DFT results

| Formula | Symmetry | Functional | Calculated electronic band gap [eV] | lab value |
|---|---|---|---|---|
| potassium iron fluoride (K2Fe2F13) | P-1, #2 | r2SCAN | 2.26 | - |
| barium strontium iodide (Ba2SrI6) | P-62m, #189 | HSE06 | 3.65 | - |
| rubidium indium oxide (RbInO2) | R-3m, #166 | HSE06 | 3.62 | - |
| neptunium cobalt boride (NpCoB4) | Cmmm, #65 | r2SCAN | 0.00 | - |
| Ba2CdTeO6 | R-3, #148 | PBE | 1.15 | Ba2CdTeO6 (I4/m): band gap 3.3 eV (powder, diffuse reflectance) |
| rubidium platinum antimonide (RbPt4Sb2) | Cmcm, #63 | r2SCAN+rVV10 | 0.00 | - |
| Cs2NaBi | Fm-3m | r2SCAN+rVV10 | 0.00 | - |
| Bi2CdO6 | P-31m | HSE06 | 1.35 | - |